Task: estimate the band alignment in G0W0 (on r2SCAN's bands) result for the (100) facet of β-NaGaO₂.
Answer: quasiparticle ionisation energy (IE) from G_0W_0 8.12 eV and electron affinity χ of the lowest-energy surface from G_0W_0 2.29 eV

Q: What does band alignment in G0W0 (on r2SCAN's bands) give for the (310) facet of tetragonal ordered Mg₀.₂Zn₀.₈O in I4/m?
A: The quasiparticle ionisation energy (IE) from G_0W_0 is 6.40 eV and the electron affinity χ of the lowest-energy surface from G_0W_0 is 2.85 eV.
Experiment gives Mg0.2Zn0.8O (P63mc) an electron affinity of 3.7 eV (film, UPS and UV-vis Tauc gap).

Task: estimate the band alignment in G0W0 (on r2SCAN's bands) result for the (010) facet of monoclinic La₂GaN₃ in C2/c (remark: about 1.5 eV more on a face of like energy).
Answer: quasiparticle ionisation energy (IE) from G_0W_0 3.04 eV, G0W0 electron affinity 0.37 eV, depth of the G₀W₀ valence band maximum below the water oxidation level at pH 7 -2.21 eV and G₀W₀ minimum band-edge margin for overall water splitting at neutral pH on the lowest-energy surface -2.21 eV

Q: What does G0W0@r2SCAN, with the vacuum from r2SCAN give for the (110) facet of tetragonal AgMg₂GaSe₄ in I4̄2m?
A: The quasiparticle ionisation energy (IE) from G_0W_0 is 7.16 eV and the G0W0 electron affinity is 4.21 eV.

Task: estimate the band alignment in G0W0 (on r2SCAN's bands) result for the (100) surface of Ba2Bi2O5 in P21/c (atoms: as cut, against: GaAs).
Answer: quasiparticle ionisation energy (IE) from G_0W_0 7.06 eV, G0W0 electron affinity 3.85 eV, G0W0 conduction band offset relative to GaAs 0.32 eV, G0W0 hole injection barrier from GaAs 1.32 eV and G0W0 barrier min(Φe, Φh) for injection from GaAs 0.32 eV

Q: What does band alignment in G0W0 (on r2SCAN's bands) give for the (110) facet of pyrochlore Bi₂Sn₂O₇ in Fd3̄m (remark: the crystal distorts in a learned potential)?
A: The quasiparticle ionisation energy (IE) from G_0W_0 is 7.41 eV and the electron affinity χ of the lowest-energy surface from G_0W_0 is 3.32 eV.

Task: estimate the band alignment in G0W0 (on r2SCAN's bands) result for the (001) facet of tetragonal ZnGa₂S₄ in P4̄2m (remark: about 1.0 eV more on a face of like energy).
Answer: quasiparticle ionisation energy (IE) from G_0W_0 7.16 eV and electron affinity χ of the lowest-energy surface from G_0W_0 3.45 eV

Task: estimate the band alignment in G0W0 (on r2SCAN's bands) result for the (001) facet of triclinic YPS₄ in P1̄.
Answer: quasiparticle ionisation energy (IE) from G_0W_0 7.71 eV and electron affinity χ of the lowest-energy surface from G_0W_0 4.11 eV

Q: What does band alignment in G0W0 (on r2SCAN's bands) give for the (110) facet of cubic ordered Mg₀.₇₅Zn₀.₂₅Se in P4̄3m?
A: The quasiparticle ionisation energy (IE) from G_0W_0 is 7.64 eV and the electron affinity χ of the lowest-energy surface from G_0W_0 is 3.60 eV.

Q: What does band alignment in G0W0 (on r2SCAN's bands) give for the (110) facet of zinc-blende CdS in F4̄3m?
A: The quasiparticle ionisation energy (IE) from G_0W_0 is 7.18 eV.
Experiment gives CdS (phase not stated) an ionisation energy of 6.7 eV (single crystal, (110) face, 1x1 surface).

Task: estimate the band alignment in G0W0 (on r2SCAN's bands) result for the (151) surface of KBi5Nb4O18 in Cm (remark: from the mean of two unlike faces).
Answer: quasiparticle ionisation energy (IE) from G_0W_0 7.57 eV and G0W0 electron affinity 3.33 eV

Task: estimate the band alignment in G0W0 (on r2SCAN's bands) result for the (001) surface of Bi3O2S3 in I4/mmm.
Answer: quasiparticle ionisation energy (IE) from G_0W_0 5.41 eV, G0W0 electron affinity 4.45 eV, G0W0 driving force for photocatalytic hydrogen evolution at pH 7 -0.42 eV, depth of the G₀W₀ valence band maximum below the water oxidation level at pH 7 0.15 eV and G₀W₀ minimum band-edge margin for overall water splitting at neutral pH on the lowest-energy surface -0.42 eV